At the r2SCAN+rVV10 level, wurtzite cadmium selenide shows a volume of 28 Å^3/atom. When it is measured, the volume is 28.05 Å³/atom (diffraction).

At the r2SCAN+rVV10 level, Bi1 Ge1 K1 S4 in P2$_{1}$/c, monoclinic shows a volume of 26 Å^3/atom. As measured, it has a volume of 26.33 Å³/atom (93 K, diffraction).

According to r2SCAN meta-GGA, Cr1 Cs2 Li3 O4 in Ibam, orthorhombic has a volume of 16 Å^3/atom.

At the r2SCAN+D4 level, β-bismuth monoiodide shows a volume of 41 Å^3/atom. In experiments on BiI (C2/m), the volume is 39.78 Å³/atom (diffraction).

According to DFT (PBE), cesium tellurite (Cs$_{2}$TeO$_{3}$) in P321, trigonal has a volume of 28 Å^3/atom.

At the r2SCAN meta-GGA level, C4 Li1 Sc3 in Immm, orthorhombic shows a volume of 12 Å^3/atom.

At the r2SCAN meta-GGA level, Ca1 Ir1 Li1 in Pnma, orthorhombic shows a volume of 19 Å^3/atom.

According to r2SCAN+rVV10, Fe2 Mn5 S8 in Pm, monoclinic has a volume of 21 Å^3/atom.

According to r2SCAN meta-GGA, Au1 F5 Pd1 in Cm, monoclinic has a volume of 16 Å^3/atom.

At the r2SCAN meta-GGA level, F7 Rh1 Sr1 in P$\bar{1}$, triclinic shows a volume of 15 Å^3/atom.

According to r2SCAN+U, FeAl3O6 in R32 has a volume of 9 Å^3/atom.

According to r2SCAN0, cesium hexafluorozirconate (Cs$_{2}$ZrF$_{6}$) in P$\bar{3}$m1, trigonal has a volume of 19 Å^3/atom. Measurements on it find a volume of 19.81 Å³/atom (diffraction).

According to r2SCAN meta-GGA, Al1 Au3 in Pm$\bar{3}$m, cubic has a volume of 17 Å^3/atom.

At the r2SCAN meta-GGA level, CeGdNi4 in F-43m shows a volume of 15 Å^3/atom.

At the DFT (PBE) level, CsRbAu2 in I-42d shows a volume of 66 Å^3/atom.

At the r2SCAN+U level, K1 Ni1 O2 in C2/c, monoclinic shows a volume of 18 Å^3/atom.

According to r2SCAN+rVV10, antimony tribromide (SbBr$_{3}$) in R$\bar{3}$, rhombohedral (no spin) has a volume of 35 Å^3/atom. Experiment gives SbBr3 (P212121) a volume of 34.39 Å³/atom (diffraction).

According to r2SCAN meta-GGA, F4 K2 O1 Re1 in P4/mmm, tetragonal has a volume of 17 Å^3/atom.

At the r2SCAN meta-GGA level, Cu3 La1 Mn4 O11 in Cm, monoclinic shows a volume of 10 Å^3/atom.

According to r2SCAN meta-GGA, Al1 O4 Pa1 in I4$_{1}$/amd, tetragonal has a volume of 13 Å^3/atom.

According to r2SCAN+rVV10, β-Na2ThF6 has a volume of 13 Å^3/atom.

At the rev-vdW-DF2 level, BiTeI in P3m1 shows a volume of 38 Å^3/atom.

At the r2SCANh level, silver hexathiohypodiphosphate (Ag$_{2}$PS$_{3}$) in C2/m, monoclinic shows a volume of 22 Å^3/atom. Experiment gives Ag2PS3 (P212121) a volume of 20.21 Å³/atom (diffraction).

According to HSE06 hybrid DFT, Cr1 Fe3 O6 in Pc, monoclinic has a volume of 10 Å^3/atom.